First-principles data

Within GGA-PBEsol, Y₂CrMoCSi₂ [Cm] is found to have an elastic Debye temperature of 489.8 K.
the Hf-Nb-In compound HfNb₃In₂ [P1] was studied in MACE-MPA-0 (machine-learned potential), where its elastic Debye temperature equals 250.5 K.
Ca2Au2Mg3ZnGa2 [C2] was studied in PET-MAD-S 1.6 (machine-learned potential), where its elastic Debye temperature equals 272.9 K.
barium lanthanum nickel oxide (BaLaNiO₄) [Cmcm] was studied in PET-OMAD-S (machine-learned potential), where its elastic Debye temperature equals 374.1 K. In experiments on BaLaNiO4 (tetragonal K2NiF4 type, I4/mmm), the Debye temperature is 327 K (ceramic, calorimetric, low-temperature specific heat below 16 K).
scandium zinc nitride (Sc₂ZnN) [Cmcm] was studied in GGA-PBEsol, where its elastic Debye temperature equals 504.1 K.
ZnSnPSb [Cc] was studied in GGA-PBEsol, where its elastic Debye temperature equals 270.5 K.
Rb₂ScSbTe₄ [P2/m] was studied in PET-OMAD-S+D3(BJ) (machine-learned potential), where its elastic Debye temperature equals 201.9 K.
Within GGA-PBEsol, Sn₂Ge₃C [Imm2] is found to have an elastic Debye temperature of 307.1 K.
Sc₄CSe₃ [Cmmm] was studied in HSE, where its elastic Debye temperature equals 468.5 K.
kesterite CuAgZnSnS₄ was studied in r²SCAN, where its elastic Debye temperature equals 271.6 K.
Within PET-MAD-S 1.6 (machine-learned potential), indium gallium aluminum arsenide (InGa₄AlAs₆) [P3] is found to have an elastic Debye temperature of 311.6 K.
Sn2SSe2Te [Imm2] was studied in GGA-PBEsol, where its elastic Debye temperature equals 197.1 K.
Within r²SCAN, strontium calcium gold phosphide (SrCa₃Au₂P₂) [Cm] is found to have an elastic Debye temperature of 206.9 K.
Within GGA-PBEsol, the Hf-Au-Ga compound HfAu₄Ga [Cmmm] is found to have an elastic Debye temperature of 174.7 K.
Within r²SCAN, the Y-Ni-Ga compound YNiGa₂ [Cmcm] is found to have an elastic Debye temperature of 362.2 K.
Sb₆Te₃Se [Pm] was studied in PET-MAD-S 1.6 (machine-learned potential), where its elastic Debye temperature equals 171.4 K.
BaSr2CaS4 [Cmmm] was studied in GGA-PBEsol, where its elastic Debye temperature equals 327.1 K and its hole mass (harmonic mean over directions) equals 0.504 m_e.
Within PET-OMat-S (machine-learned potential), niobium gallium nitride (Nb₃GaN) [Cmcm] is found to have an elastic Debye temperature of 424.5 K.
Within GGA-PBEsol, the Ca-Mg-In compound Ca₃Mg₂In₃ [Immm] is found to have an elastic Debye temperature of 278.5 K.
Within rigid-ion Morse (force field), TiSnSi₂O₈ [Pmmm] is found to have an elastic Debye temperature of 693.1 K.
HgPb3Te4 [Pm-3m] was studied in PET-OMat-S (machine-learned potential), where its elastic Debye temperature equals 148.1 K.
VNiGe [P21/m] was studied in GGA-PBEsol, where its elastic Debye temperature equals 457.7 K.
CrMnRuSb [F-43m] was studied in GGA-PBEsol (remark: doubtful), where its elastic Debye temperature equals 411.6 K.
La3YNi4O10 [Pm] was studied in HSE, where its elastic Debye temperature equals 432.8 K.